## PbZnSe2 (lead zinc selenide) (P4/mmm)
optB88-vdW results
density of states within about 0.2 eV of the Fermi energy: 0.311 states/eV per atom

## SbS (P-3m1), +0.5% (0001) biaxial strain
vdW-DF3-opt2 results
strain energy: 0.353 meV per atom
average in-plane stress (tensile positive): 0.450 GPa

## intermetallic RuNiPt6 (I4/mmm)
v2-sregTM results
density of states within about 0.2 eV of the Fermi energy: 1.524 states/eV per atom

## intermetallic Ti5Pb3 (P63/mcm)
r2SCAN meta-GGA results
density of states within about 0.4 eV of the Fermi energy: 0.949 states/eV per atom

## intermetallic TiIrCu4 (F-43m)
r2SCAN+rVV10+SOC results
V/N: 12.3 Å3/atom

## Sn5C4Si (Cm)
DFT (PBEsol) results
density of states within about 0.2 eV of the Fermi energy: 0.155 states/eV per atom

## Ba4Ta2O9 (P63/m), +2.4% uniaxial strain along [1-100], other dimensions held
r2SCAN meta-GGA results
wavenumber of the lowest-lying optical phonon at the Brillouin zone centre (negative if imaginary): 36.71 1/cm
mean electronic dielectric constant ε∞: 3.603
long-wavelength index of refraction (isotropic average): 1.898

## LiBrF6 (R-3m)
SevenNet-l3i5 (machine-learned potential) results
remark: without LO-TO splitting
top zone-centre optical mode: 516 1/cm

## MgCd3Se3Te (P3m1)
r2SCAN meta-GGA results
effective mass of electrons: 0.12 mₑ

## intermetallic Au2CdZn (P4/mmm)
DFT (PBEsol) results
V/N: 16.7 Å3/atom

## C3H5N3O8 (Cmc21), at 8 GPa
DFT-LDA results
V/N: 7.6 Å3/atom
experiment: C3H5N3O8 (Cmc21) at ambient pressure: volume = 10.48 Å³/atom (293 K, diffraction)

## YPtPO (P4/nmm), on the lattice of LaPtPO
PBEsol+SOC results
density of states within about 0.2 eV of the Fermi energy: 0.327 states/eV per atom